Calculated properties

crystal & symmetry & case & experiment & method & remark & highest phonon wavenumber at q = 0 (without LO–TO splitting) [cm^-1] \\
\hline
chalcopyrite CdSnAs$_2$ & - & biaxially strained by +1.6% in the (110) plane & - & MACE-MPA-0+D3(BJ) (machine-learned potential) & without LO-TO splitting & 214 \\
1T-PtS$_2$ & - & (10$\bar{1}$0)-plane biaxial strain: +3%, cell clamped out of plane & PtS2 (P-3m1): highest zone-centre phonon = 343 cm⁻¹ (film, Raman) & GFN1-xTB (tight binding) & without LO-TO splitting & 442 \\
HgP$_2$ & P6$_3$/mmc, No. 194 & at 8 GPa & - & r2SCAN+D3(BJ) & doubtful: it relaxed to a cell whose proportions differ from the given one's by over 8%; without LO-TO splitting & 500 \\
NbVAu2 & P4/mmm & -0.75% biaxial strain in the (110) plane & - & DFT-PBEsol & without LO-TO splitting & 217 \\